Simulation summary

formula	symmetry	case	functional	remark	result	experimental value
PbO2	C2/m	at 3 GPa	GGA-PBEsol	without LO-TO splitting	highest Γ-point phonon frequency 626 cm^-1	PbO2 (P42/mnm) at ambient pressure: highest zone-centre phonon 653 cm⁻¹ (Raman)
tetragonal BiCaIO2	I4mm	lattice parameters set to PbBiO2I values	mBJ	-	calculated bandgap 2.6 eV	-
tetragonal SnVZr	I4/mmm	-	PET-MAD-S 1.6 (machine-learned potential)	-	lowest zone-center optical phonon frequency (negative if imaginary) 87.20 cm^-1	-
tetragonal In2Rh3Ti	P4/mmm	-	PBEsol+SOC	-	DOS within ~0.2 eV of EF 0.500 states/eV per atom	-
monoclinic Ba4CP	P2/m	-	MACE-MPA-0 (machine-learned potential)	without LO-TO splitting	highest Γ-point phonon frequency 281 cm^-1	-
LiH2N	Cm	-	HSE06 hybrid DFT	-	calculated bandgap 4.0 eV	-
triclinic Br5CdClRbY	P1	under uniaxial strain of +2% in the [001] direction, other dimensions fixed	r2SCAN meta-GGA	-	mean nearest-neighbor separation 2.799 Å; d_min(Y–first shell) 2.633 Å; maximum first-shell bond length around yttrium 2.816 Å	-
SrPtZn2	R-3m	-	HISS	-	calculated bandgap 0.0 eV	-
K2TiRuO6	Amm2	-	HSE06 hybrid DFT	doubtful: it includes the strain energy of another functional's geometry	ΔEf -1.7 eV atom⁻¹	-
orthorhombic Al2In2P3Sb	Amm2	-	r2SCAN meta-GGA	without LO-TO splitting	highest Γ-point phonon frequency 413 cm^-1	-
Sc3PtIn2	P4/mmm	-	BLYP	without LO-TO splitting	highest Γ-point phonon frequency 229 cm^-1	-
cubic O8SnSr6	Fm-3m	-	r²SCANh	-	calculated bandgap 3.7 eV	-
VP4	C2/m	-	GGA-PBEsol	without LO-TO splitting	highest Γ-point phonon frequency 498 cm^-1	-
rhombohedral As4Ga2In3P	R3m	-	HSE06 hybrid DFT	doubtful: it includes the strain energy of another functional's geometry	ΔEf -0.4 eV atom⁻¹	-
tetragonal AgAu2In2Sn	P-4m2	-	GGA-PBEsol	-	DOS within ~0.2 eV of EF 0.338 states/eV per atom; arithmetic mean of the Voigt and Reuss shear moduli 14.44 GPa; VRH-averaged elastic modulus E 40.90 GPa; elastic modulus C11 106.7 GPa; elastic modulus C12 72.23 GPa; elastic modulus C13 69.73 GPa	-
tetragonal As4CdGaInSn	I-4	-	rev-vdW-DF2	-	vt (polycrystal) 1.648 km/s; Debye temperature ΘD from the average sound velocity 181.9 K	-
monoclinic Ge5Si3	Pm	under biaxial strain of +3.6% in the (001) plane	r2SCAN meta-GGA	without LO-TO splitting	highest Γ-point phonon frequency 394 cm^-1	-
Ta3C2	R-3c	-	BLYP	-	volume 13 A^3/atom	-
antiperovskite InMn3N	Pm-3m	-	LDA (VWN)	-	DOS within ~0.2 eV of EF 1.205 states/eV per atom; degree of spin polarisation around EF -43.17 %; maximum local spin moment 2.651 μB	-
orthorhombic Al2Fe	Fmmm	-	HISS	-	volume 16 A^3/atom	-
tetragonal AuNb2Pt	I4/mmm	-	PET-OMat-S (machine-learned potential)	-	ΔEf -0.3 eV atom⁻¹	-
AgPd	P4/mmm	3 + 3 superlattice	DFT-LDA	-	DOS within ~0.4 eV of EF 0.928 states/eV per atom	-
tetragonal CuHf2Pd	P4/mmm	-	optB88-vdW	doubtful: it includes the strain energy of another functional's geometry	ΔEf -0.4 eV atom⁻¹	-
orthorhombic Cu2MnSe4Zr	Fmm2	-	GGA-PBEsol	-	maximum local spin moment 4.060 μB	-